Crystal & Space group & System & Method & Remark & Result & lab value \\
\hline
ZnCu$_{2}$CdSc$_{4}$ & No. 166 & +1.5% biaxial (0001) strain at constant perpendicular cell length & LDA & - & density of states N(E) averaged over approximately E$_{F}$ ± 0.2 eV 0.965 states/eV per atom & - \\
Y$_{2}$LaCaTe$_{4}$ & No. 74 & Imma atomic arrangement with 62% mixed pairs & HSE06 & - & calculated bandgap energy 0.00 eV & - \\
Mn$_{2}$WNb & No. 221 & - & MACE-MPA-0 (machine-learned potential) & - & Hill-averaged shear modulus G$_{H}$ 81.16 GPa; polycrystalline Young's modulus (Hill) 220.2 GPa; ω$_{max}$(Γ) of the simulation cell 277.9 cm^-1; E − E(Fm$\bar{3}$m ordering) 2.233 meV/atom; polycrystalline Poisson's ratio ν (Hill average) 0.356; aggregate compressional wave velocity V$_{P}$ 5.619 km s⁻¹ & - \\
Co2NiAl5 & R-3m & at 4.5 GPa & r²SCAN & - & magnetic moment 0.46 Bohr magnetons per atom & - \\
Ga$_{2}$Hf$_{3}$ & No. 127 & - & r2SCAN+SOC & - & V/N 19.1 Å³ per atom & - \\
Co$_{6}$UGe$_{6}$ & No. 191 & - & SevenNet-l3i5 (machine-learned potential) & - & V/N 14.0 Å³ per atom & - \\
zircon-type uranium(IV) silicate & - & - & PBEsol+SOC & doubtful & density of states N(E) averaged over approximately E$_{F}$ ± 0.4 eV 0.795 states/eV per atom & - \\
CdLiLaAs$_{2}$ & No. 156 & -0.75% equibiaxial strain in (0001) & r²SCAN & - & m$_{e}$* 0.51 m₀ & - \\
Cu$_{4}$Pt$_{5}$Mo & No. 123 & - & EAM (force field) & - & incompressibility 195 GPa & - \\
ReW$_{2}$S$_{3}$Se$_{3}$ & No. 8 & - & r2SCAN+D3(BJ) & - & ρ$_{calc}$ 8.504 g cm⁻³; average nearest-neighbor distance 2.430 angstrom; lattice parameter a 12.86 angstrom; lattice parameter b 3.236 angstrom; lattice parameter c 9.824 angstrom; lattice angle β of the conventional cell 122.1 ° & - \\
BiCuBa & No. 194 & - & MACE-MPA-0 (machine-learned potential) & - & Hill-averaged shear modulus G$_{H}$ 23.67 GPa; polycrystalline Young's modulus (Hill) 58.94 GPa; single-crystal elastic constant C11 82.07 GPa; single-crystal elastic constant C12 28.79 GPa; single-crystal elastic constant C13 22.65 GPa; single-crystal elastic constant C33 48.16 GPa & - \\
Ba2AcLaO4I2 & Pm & Amm2 order with 76% unlike pairs & PBEsol & - & calculated bandgap energy 3.35 eV & - \\
Sb3Se3O & P63/m & - & PBEsol & - & ΔH$_{f}$ -0.43 eV atom⁻¹ & - \\
BaBiSe3 & P-1 & - & MACE-MPA-0 (machine-learned potential) & - & incompressibility 39 GPa & - \\
ordered Sn$_{0.4}$Ge$_{0.6}$Se & No. 71 & +3% equibiaxial strain in (001) & r²SCAN & - & V/N 25.2 Å³ per atom & - \\
orthorhombic iron disilicide & - & at a pressure of 6 GPa & PBEsol & doubtful & harmonic mean of the directional hole effective masses 0.261 m₀ & FeSi2 (Cmce) at ambient pressure: hole mass = 0.9 m_e (multi-band fit to Udono's measured conductivity) \\